Computed values

BiSO₃F in P2₁/m was studied in r2SCAN (remark: doubtful), where its CBM effective mass equals 0.98 m_0.

A neutral Si-site vacancy (VSi) in TaWSi in Pnma (24-atom supercell) was studied in r2SCAN, where its D(E) averaged from about 0.4 eV below to about 0.4 eV above E_F equals 0.512 states/eV per atom.

Within HSE06, Al-site Sn (SnAl) (site 3 of 3) in GaAlAs₂ in P3m1 (1-in-9 replacement) is found to have a theoretical electronic gap between occupied and empty levels of 0.000 eV and a highest spin magnetic moment among all atomic sites of 0.126 μB.

K₂MgCoH₆(11-20) in P-3m1 (d_slab = 11.5 Å) was studied in r2SCAN, where its E_surf equals 0.28 J/m^2.

A neutral Al-on-Ir antisite (AlIr) in IrCu₂Al₃ in P4/mmm (24-atom host supercell, chemical potentials taken from the elemental phases) was studied in HSE06 (remark: doubtful: it includes the strain energy of another functional's geometry), where its formation energy equals 2.94 eV.

A neutral Cu-on-Au antisite (CuAu) (next to 8 Au and 2 Cu) in SrAu₁₁Cu in P-1 (26-atom host supercell, chemical potentials taken from the elemental phases) was studied in r2SCAN, where its formation energy equals -0.04 eV.

Within HSE06, MnFeAl₂(100) in I-4m2 (d_slab = 7.2 Å) is found to have a work function of 4.26 eV.

tellurium trioxide (TeO₃) in C2/m was studied in LDA, where its theoretical electronic band gap equals 2.35 eV. When TeO3 (R-3c) is measured, the band gap is 3.1 eV (reanalysis of a published diffuse reflectance spectrum).

Within PET-MAD-S 1.6 (machine-learned potential), GaAl₅P₄Sb₂ in Cm is found to have a cell volume per atom of 23.3 Å3/atom.

The (11-20) surface of Ni3AuSn6 in R-3m (8.5 Å film) was studied in v2-sregTM, where its work function equals 4.55 eV.

A (11-20) thin film of dicalcium nitride (Ca₂N) (≈7 Å thick, Ca → Ba substitution at the outermost Ca sites) was studied in PBEsol, where its work function equals 1.90 eV.

Within HSE06, the (010) surface of TiPdSi in Pnma (5.6 Å film) is found to have a theoretical electronic band gap of 0.00 eV.

Within r2SCAN, the (001) surface of MnTiF6 in Fm-3m (11.9 Å film) is found to have a magnetization M of 0.62 μ_B/atom.

La₆GeTe₃S₂(010) in C2/m (d_slab = 6.4 Å) was studied in r2SCAN, where its E_surf equals 0.81 J/m^2.

Within PBEsol, a neutral Mo-site vacancy (VMo) (site 1 of 4) in TiMo₇ in P2/m (32-atom supercell) is found to have a D(E) averaged from about 0.4 eV below to about 0.4 eV above E_F of 0.716 states/eV per atom.

HfTiVTa₂C₅ in Pm was studied in HSE06, where its theoretical electronic band gap equals 0.00 eV.

Hf₃Nb₆Al₅Hg in Pmc2₁ (distant dopant pair) was studied in OFR2, where its D(E) averaged from about 0.4 eV below to about 0.4 eV above E_F equals 0.750 states/eV per atom.

A neutral vanadium-site vacancy (v_V) in VTe₂H in R3m (28-atom supercell) was studied in r2SCAN+D3(BJ), where its avg. 1NN radial relaxation around the defect (+ outward, − inward) equals 0.383 Å and its maximum atomic displacement in the host lattice equals 0.394 Å.

Within r2SCAN+rVV10, orthorhombic yttrium nickelate perovskite(001) (d_slab = 7.7 Å) is found to have an IP of 5.91 eV.

SrMnSn in P4/nmm was studied in HSE06, where its theoretical maximum bandgap in the neighbourhood of the Fermi energy equals 0.232 eV, its theoretical electronic gap between occupied and empty levels equals 0.232 eV and its highest spin magnetic moment among all atomic sites equals 4.530 μB.

Within r2SCAN, PtAgO₂(001) in P2/m (d_slab = 8.4 Å) is found to have a work function of 5.75 eV.

Within vdW-DF-cx, a nanosheet of GaS₂ in P-1 (1L) is found to have an electron affinity (EA) of 3.70 eV.

Within mBEEF, SrMgPdSi₂ in I-4m2 (remark: doubtful: it includes the strain energy of another functional's geometry) is found to have a ΔH_f of -0.55 eV atom⁻¹.

rhombohedral scandium fluoride in R-3c was studied in DD-RSH-CAM, where its theoretical maximum bandgap in the neighbourhood of the Fermi energy equals 13.85 eV and its theoretical electronic gap between occupied and empty levels equals 13.85 eV.

Within r2SCAN+D3(BJ), a neutral Hf-site vacancy (VHf) in hafnium tetraiodide (HfI₄) in P-1 (30-atom supercell, Hf-rich conditions) is found to have a formation energy of 6.55 eV.

A neutral Al-site vacancy (VAl) (site 2 of 3) in InGaAl₃N₅ in Imm2 (50-atom host supercell, chemical potentials taken from the elemental phases) was studied in HSE06, where its formation energy equals 9.54 eV.

Within optPBE-vdW, Si-site As (AsSi) (next to 3 Ge, 3 Mo, 2 Si and 2 Ta) in TaMo₃Ge₄Si₄ in Pm (1-in-8 replacement) (remark: doubtful: it includes the strain energy of another functional's geometry) is found to have an energy of substitution of 0.01 eV.

Cd₂SeTe(110) in I-42d (d_slab = 8.9 Å) was studied in r2SCAN+D3(BJ), where its theoretical minimum direct band gap equals 1.774 eV.

A neutral Nb vacancy in NbAlC in P4/nmm (48-atom cell, from the pure elements) was studied in r2SCAN+D3(BJ)-ATM (remark: doubtful), where its formation energy equals 3.38 eV.

The (110) surface of ScAg2Zn in P4mm (9.4 Å film) was studied in LDA (remark: doubtful: it includes the strain energy of another functional's geometry), where its E_surf equals 1.42 J/m^2.

Au-site Cu (CuAu) (next to 12 Au) in NiAu₃ in P4/mmm (1-in-24 replacement) was studied in r2SCAN+SOC, where its D(E) averaged from about 0.4 eV below to about 0.4 eV above E_F equals 0.829 states/eV per atom.

LaTaSi₃ in P6₃/mmc was studied in PBEsol, where its D(E) averaged from about 0.2 eV below to about 0.2 eV above E_F equals 0.436 states/eV per atom, its shear modulus (VRH average) equals 85.94 GPa, its E_Hill equals 211.0 GPa, its elastic stiffness c11 equals 252.2 GPa, its elastic stiffness c12 equals 82.63 GPa and its elastic stiffness c13 equals 65.92 GPa.